Simulation summary

[r²SCAN+rVV10] ScAgBr4 in P2/m: volume = 28.4 Å3/atom
[DFT-PBEsol] rutile TiO2 in P42/mnm, -0.75% biaxial strain in the (001) plane: volume = 10.2 Å3/atom; vs experimental value: unstrained TiO2 (P42/mnm): volume = 10.39 Å³/atom (300 K, diffraction)
[DFT-PBE] MnFePt2 in Pmmm, +1.6% uniaxial strain along [010]: volume = 14.3 Å3/atom
[SevenNet-l3i5 (machine-learned potential)] ScInN2 in R-3m, at a pressure of 4 GPa: volume = 12.1 Å3/atom
[MACE-MPA-0 (machine-learned potential)] rock-salt magnesium sulfide, (001) plane strained biaxially by -1.5%: volume = 17.4 Å3/atom; vs experimental value: unstrained MgS (Fm-3m): volume = 17.61 Å³/atom (diffraction)
[MACE-MPA-0 (machine-learned potential)] Zr3Ta5C8 in R-3m, +1.6% axial strain in the [0001] direction: volume = 11.9 Å3/atom
[DFT-PBEsol] BiSbS3 in C2 (remark: doubtful: it relaxed to a cell whose proportions differ from the given one's by over 8%): volume = 24.3 Å3/atom
[Stillinger-Weber (force field)] wurtzite GaN in P63mc, -1% biaxial strain in the (0001) plane: volume = 11.3 Å3/atom; vs experimental value: unstrained GaN (P63mc): volume = 11.52 Å³/atom (diffraction)
[GFN1-xTB (tight binding)] rock-salt AgCl in Fm-3m, -1% biaxial strain in the (111) plane: volume = 21.7 Å3/atom; vs experimental value: unstrained AgCl (Fm-3m): volume = 21.33 Å³/atom (diffraction)
[DFT-PBE] MgCd3S4 in P3m1: volume = 25.3 Å3/atom
[r²SCAN+D3(BJ)] CsBr (cesium bromide) in P63/mmc: volume = 59.5 Å3/atom
[MACE-MPA-0 (machine-learned potential)] CdZn2O3 in I-4m2: volume = 13.8 Å3/atom
[PET-OMAD-S (machine-learned potential)] Ta3NbO10 in Pm, (100) plane strained biaxially by +3%: volume = 14.3 Å3/atom
[SevenNet-l3i5 (machine-learned potential)] MgZn2O3 in I-4m2, (001) plane strained biaxially by -2.4%: volume = 12.2 Å3/atom
[PBE+U] NiAs-type manganese selenide: volume = 21.1 Å3/atom; vs experimental value: MnSe (P63mc): volume = 24.70 Å³/atom (diffraction)
[DFT-PBE] HgSb3 in I4/mmm: volume = 27.0 Å3/atom
[MACE-MPA-0 (machine-learned potential)] CoAgCu in P3m1, (0001) plane strained biaxially by -1.5%: volume = 13.6 Å3/atom
[PBE+D3] gamma-InSe in R3m, +1% uniaxial strain along [11-20]: volume = 30.3 Å3/atom
[rev-vdW-DF2] Ti2Sn3S10 in C2/m, +2.25% axial strain in the [010] direction: volume = 22.0 Å3/atom
[DFT (LDA)] GaAl2N3 in P3m1: volume = 10.5 Å3/atom
[DFT-PBEsol] BaPbSn2O6 in P4/mmm: volume = 13.8 Å3/atom
[DFT-PBE] Au2ClBr in P4/mmm: volume = 21.5 Å3/atom
[DFT (r2SCAN)] W3MoO12 in Pmm2, (001) plane strained biaxially by +1.6%: volume = 14.2 Å3/atom
[r²SCAN+rVV10] IrCu in P4/mmm: volume = 13.0 Å3/atom